DFT results

crystal, symmetry, system, method, remark, result, lab value
chalcopyrite zinc silicon arsenide, -, -, DFT (r2SCAN), -, unit-cell parameter a 5.610 Å; cell length c 10.91 Å, "a = 5.61, c = 10.88 Å"
trigonal Rh₃ZrY₂, "P3̄m1, #164", -, DFT (PBEsol), -, D(E) averaged from about 0.4 eV below to about 0.4 eV above E_F 0.628 states/eV per atom, -
monoclinic SnY₃Te₂, "C2/c, #15", "point defect Se_Te (site 2 of 2), 1 in 12", HSE12s, -, D(E) averaged from about 0.4 eV below to about 0.4 eV above E_F 0.276 states/eV per atom, -
triclinic Ir₃Sc₅, "P1̄, #2", -, TM, -, D(E) averaged from about 0.4 eV below to about 0.4 eV above E_F 0.714 states/eV per atom, -
tetragonal ordered Ta₀.₂Nb₀.₈Mo, "P4/mmm, #123", "neutral point defect Nb_Ta, 40-atom cell, from the pure elements", PET-OMAD-S (machine-learned potential), -, formation enthalpy 0.14 eV, -
hexagonal PtZrSi, "P6₃mc, #186", "point defect Fe_Pt, 1 in 12", DFT (r2SCAN), -, unit-cell parameter a 4.184 Å; cell length c 6.737 Å; mean dopant–neighbour distance over the 7 closest atoms 2.494 Å; ΔV/V (per-atom volumes) -0.994 %, -
monoclinic AgMgF₄, "P2₁/c, #14", "(001) face, 13.5 Å film", hybrid DFT (HSE06), doubtful: it includes the strain energy of another functional's geometry, surface energy per unit area 0.45 J m-2, -
monoclinic VY₂O₅, "C2/c, #15", "point defect Cr_V, 1 in 4", r2SCAN+rVV10, -, net spin magnetization integrated over the cell 5 μB; max. atomic spin moment m_s 1.470 μB, -
monoclinic Zr₂Y₂N₃, "C2/m, #12", "(001) face, 11.1 Å film", hybrid DFT (HSE06), -, work function φ 3.61 eV, -
tetragonal AlPtO₄, "I4₁md, #109", "point defect F_O (next to 2 Al and 1 Pt), 1 in 16", hybrid DFT (HSE06), -, substitutional energy -2.51 eV, -
rhombohedral GaCu₂RuSc₄, "R3̄m, #166", "(101̄0) face, 6.6 Å film", DFT (PBEsol), -, work function φ 3.51 eV, -
rhombohedral In₄HgP₄S, "R3m, #160", "point defect Se_S, 1 in 4", PET-OMat-S (machine-learned potential), -, substitutional energy -0.01 eV, -
monoclinic In₃Cu₈Ag, "Cm, #8", "neutral point defect V_Cu (site 2 of 4), 36-atom cell", DFT-LDA, -, D(E) averaged from about 0.4 eV below to about 0.4 eV above E_F 0.375 states/eV per atom, -
rhombohedral MnPbZnMgO₆, "R3, #146", -, DFT (PBEsol), -, electron effective mass 0.88 m_0, -
monoclinic ordered PbSe₀.₆₂₅Te₀.₃₇₅, "P2/m, #10", -, DFT (PBEsol), -, unit-cell parameter a 7.629 Å; lattice constant b 4.406 Å; cell length c 14.61 Å, -
ordered HfPtS₁.₅Se₂.₅, -, "neutral point defect V_Se (site 3 of 3) in a sheet, 36-atom cell", HISS, doubtful, EA 5.58 eV, -